crystal  symmetry  system  measured  method  remark  result
tetragonal zircon bismuth vanadium tetraoxide  I4$_{1}$/amd, No. 141  -1.2% uniaxial strain along [110]  unstrained BiVO4 (C2/c): static permittivity = 68 (polycrystal, microwave measurement at 5 GHz)  PBE  -  static k value 47.8
zinc metagermanate (ZnGeO$_{3}$)  C2/m, No. 12  -  -  PBEsol  -  mass density 5.888 g/cc; average nearest-neighbor distance 1.885 Å; lattice parameter a 11.57 Å; lattice parameter b 2.974 Å; c-axis lattice parameter 6.276 Å; β (conventional cell) 103.6 degrees
ZrPt$_{3}$Se$_{8}$  P2/m, No. 10  +1.6% biaxial strain in the (001) plane  -  PBE+D3(BJ)  -  volume 21.6 Å³/atom
Mn2Co4GaSi  R-3m  -  -  MACE-MPA-0 (machine-learned potential)  -  heat of formation -0.36 eV atom⁻¹
Sr2MnGe3  Pnnm  -  -  PBE  -  magnetization M 0.00 μ_B/atom
NiCu2Al  R-3m  -  -  PET-OMat-S (machine-learned potential)  -  elastic stiffness coefficient c$_{44}$ 52.99 GPa; Poisson's ratio ν$_{H}$ in the Hill approximation 0.331; v$_{L}$ (polycrystal) 5.379 km/s; speed of sound (shear waves, polycrystal) 2.706 km/s; θ$_{D}$^el 391.3 K
niobium(II) oxide (NbO)  Pm$\bar{3}$m, No. 221  -  -  r²SCAN  -  compression modulus 260 GPa
lutetium(III) fluoride (LuF$_{3}$)  P$\bar{3}$c1, No. 165  -  -  PBEsol  -  volume 10.5 Å³/atom
IrAgCuAl$_{9}$  P4mm, No. 99  +0.75% biaxial strain in the (001) plane  -  PBEsol+SOC  -  calculated bandgap energy 0.00 eV
B2 MnPd  -  +1.5% biaxial strain in the (001) plane  -  PBEsol  -  average DOS within approximately ±0.4 eV of the Fermi level 0.577 states/eV per atom; strain energy -6.071 meV atom⁻¹; average in-plane stress (σ$_{xx}$ + σ$_{yy}$)/2 (tensile > 0) -2.088 GPa
ZrSSe  P3m1, No. 156  +1.2% uniaxial strain along [11-20]  -  PET-OMAD-S+D3(BJ) (machine-learned potential)  -  volume 21.7 Å³/atom
KScO$_{2}$  R$\bar{3}$m, No. 166  -  -  LDA  -  wavenumber of the lowest-lying optical phonon at the Brillouin zone centre (negative if imaginary) 139.2 cm^-1
WHfS$_{2}$Se$_{2}$  Pm, No. 6  -  -  PBE+D3(BJ)  -  average DOS within approximately ±0.4 eV of the Fermi level 0.514 states/eV per atom
Li$_{2}$TaNbO$_{6}$  R3, No. 146  +0.75% biaxial strain in the (10-10) plane  -  PBEsol  -  strain energy 0.380 meV atom⁻¹; average in-plane stress (σ$_{xx}$ + σ$_{yy}$)/2 (tensile > 0) 1.087 GPa
PtAg$_{2}$Ir$_{3}$  P4mm, No. 99  -  -  LDA  -  volume 14.7 Å³/atom
Sn$_{2}$PbSi$_{5}$  P$\bar{4}$2m, No. 111  -  -  r²SCAN  doubtful: differences from other cells or methods may come from unequal k-meshes, smearings or other settings  G$_{VRH}$ 43.77 GPa; E$_{Hill}$ 107.6 GPa; elastic stiffness coefficient c$_{11}$ 108.9 GPa; elastic stiffness coefficient c$_{12}$ 44.26 GPa; elastic stiffness coefficient c$_{13}$ 45.53 GPa; elastic stiffness coefficient c$_{33}$ 108.7 GPa